Calculated properties

formula; symmetry; case; theory; remark; result; lab value
ScAsS; Pnma; temperature: 300; Boltzmann equation in r2SCAN+rVV10; without scattering by electrons; "average lattice thermal conductivity at 300 K (r2SCAN+rVV10) 9.83 W/m·K; lowest principal lattice thermal conductivity at 300 K from the phonon Boltzmann equation with r2SCAN force constants 3.49 W/m·K; κ_ph anisotropy ratio (max/min, 300 K, r2SCAN-BTE) 3.83"; -
orthorhombic germanium selenide; #63; -; Boltzmann equation in r2SCAN+D4; without scattering by electrons; "average lattice thermal conductivity at 300 K (r2SCAN+rVV10) 5.5 W/m·K; lowest principal lattice thermal conductivity at 300 K from the phonon Boltzmann equation with r2SCAN force constants 0.79 W/m·K; κ_ph anisotropy ratio (max/min, 300 K, r2SCAN-BTE) 11.56"; GeSe (Pnma): thermal conductivity = 2.5 W/(m K) (300 K)
MgBe2Te3; Cmc21; temperature: 300; Boltzmann equation in r2SCAN+rVV10; -; "average lattice thermal conductivity at 300 K (r2SCAN+rVV10) 16.69 W/m·K; lowest principal lattice thermal conductivity at 300 K from the phonon Boltzmann equation with r2SCAN force constants 15.28 W/m·K; κ_ph anisotropy ratio (max/min, 300 K, r2SCAN-BTE) 1.17; mean relative spectral width of the phonon modes at 300 K from Boltzmann transport theory at the r²SCAN level 0.50 %; relative coherence contribution to the lattice thermal conductivity at 300 K (BTE, r2SCAN) 0.00 %"; -
Th6PtC4; C2/m; temperature: 300; Boltzmann equation in r2SCAN+rVV10; "without scattering by electrons; metallic, and in good metals electrons carry most of the heat; the lattice part leaves out scattering by electrons, so may be too high"; "average lattice thermal conductivity at 300 K (r2SCAN+rVV10) 1.4 W/m·K; lowest principal lattice thermal conductivity at 300 K from the phonon Boltzmann equation with r2SCAN force constants 1.16 W/m·K; κ_ph anisotropy ratio (max/min, 300 K, r2SCAN-BTE) 1.33"; -
tetragonal ordered Mg₀.₅Hg₀.₅Te; #122; temperature: 300; Boltzmann equation in r2SCAN+rVV10; -; "average lattice thermal conductivity at 300 K (r2SCAN+rVV10) 0.699 W/m·K; lowest principal lattice thermal conductivity at 300 K from the phonon Boltzmann equation with r2SCAN force constants 0.70 W/m·K; κ_ph anisotropy ratio (max/min, 300 K, r2SCAN-BTE) 1.02; mean relative spectral width of the phonon modes at 300 K from Boltzmann transport theory at the r²SCAN level 4.98 %; relative coherence contribution to the lattice thermal conductivity at 300 K (BTE, r2SCAN) 12.36 %"; -
monoclinic Ag₂CdSnSe₃S; #7; temperature: 300; Boltzmann equation in r2SCAN+rVV10; -; "average lattice thermal conductivity at 300 K (r2SCAN+rVV10) 0.359 W/m·K; lowest principal lattice thermal conductivity at 300 K from the phonon Boltzmann equation with r2SCAN force constants 0.31 W/m·K; κ_ph anisotropy ratio (max/min, 300 K, r2SCAN-BTE) 1.37; mean relative spectral width of the phonon modes at 300 K from Boltzmann transport theory at the r²SCAN level 7.98 %; relative coherence contribution to the lattice thermal conductivity at 300 K (BTE, r2SCAN) 36.37 %"; -
chalcopyrite cadmium germanium arsenide; #122; temperature: 300; Boltzmann equation in r2SCAN+rVV10; -; "average lattice thermal conductivity at 300 K (r2SCAN+rVV10) 7 W/m·K; lowest principal lattice thermal conductivity at 300 K from the phonon Boltzmann equation with r2SCAN force constants 7.03 W/m·K; κ_ph anisotropy ratio (max/min, 300 K, r2SCAN-BTE) 1.01; mean relative spectral width of the phonon modes at 300 K from Boltzmann transport theory at the r²SCAN level 1.30 %; relative coherence contribution to the lattice thermal conductivity at 300 K (BTE, r2SCAN) 2.00 %"; thermal conductivity = 4.2 W/(m K) (298 K)
Li2MgF4; P4122; temperature: 300; Boltzmann equation in r2SCAN+rVV10; -; "average lattice thermal conductivity at 300 K (r2SCAN+rVV10) 5.29 W/m·K; lowest principal lattice thermal conductivity at 300 K from the phonon Boltzmann equation with r2SCAN force constants 5.11 W/m·K; κ_ph anisotropy ratio (max/min, 300 K, r2SCAN-BTE) 1.11; mean relative spectral width of the phonon modes at 300 K from Boltzmann transport theory at the r²SCAN level 2.72 %; relative coherence contribution to the lattice thermal conductivity at 300 K (BTE, r2SCAN) 15.60 %"; -
zincblende zinc telluride; -; temperature: 300; Boltzmann equation in r2SCAN+rVV10; -; "average lattice thermal conductivity at 300 K (r2SCAN+rVV10) 20.6 W/m·K; lowest principal lattice thermal conductivity at 300 K from the phonon Boltzmann equation with r2SCAN force constants 20.56 W/m·K; κ_ph anisotropy ratio (max/min, 300 K, r2SCAN-BTE) 1.00; mean relative spectral width of the phonon modes at 300 K from Boltzmann transport theory at the r²SCAN level 1.07 %; relative coherence contribution to the lattice thermal conductivity at 300 K (BTE, r2SCAN) 0.71 %"; thermal conductivity = 0.18 W/(cm K) (300 K, lattice part)
monoclinic Zn₃Al₂Te₆; #5; temperature: 300; Boltzmann equation in r2SCAN+rVV10; -; "average lattice thermal conductivity at 300 K (r2SCAN+rVV10) 5.53 W/m·K; lowest principal lattice thermal conductivity at 300 K from the phonon Boltzmann equation with r2SCAN force constants 5.16 W/m·K; κ_ph anisotropy ratio (max/min, 300 K, r2SCAN-BTE) 1.14; mean relative spectral width of the phonon modes at 300 K from Boltzmann transport theory at the r²SCAN level 1.00 %; relative coherence contribution to the lattice thermal conductivity at 300 K (BTE, r2SCAN) 1.11 %"; -
MgZnS2; Pna21; temperature: 300; Boltzmann equation in r2SCAN+rVV10; -; "average lattice thermal conductivity at 300 K (r2SCAN+rVV10) 12.81 W/m·K; lowest principal lattice thermal conductivity at 300 K from the phonon Boltzmann equation with r2SCAN force constants 12.30 W/m·K; κ_ph anisotropy ratio (max/min, 300 K, r2SCAN-BTE) 1.10; mean relative spectral width of the phonon modes at 300 K from Boltzmann transport theory at the r²SCAN level 1.10 %; relative coherence contribution to the lattice thermal conductivity at 300 K (BTE, r2SCAN) 1.52 %"; -
Cd4TeS3; I-42m; temperature: 300; Boltzmann equation in r2SCAN+rVV10; -; "average lattice thermal conductivity at 300 K (r2SCAN+rVV10) 4.55 W/m·K; lowest principal lattice thermal conductivity at 300 K from the phonon Boltzmann equation with r2SCAN force constants 4.17 W/m·K; κ_ph anisotropy ratio (max/min, 300 K, r2SCAN-BTE) 1.14; mean relative spectral width of the phonon modes at 300 K from Boltzmann transport theory at the r²SCAN level 1.58 %; relative coherence contribution to the lattice thermal conductivity at 300 K (BTE, r2SCAN) 2.28 %"; -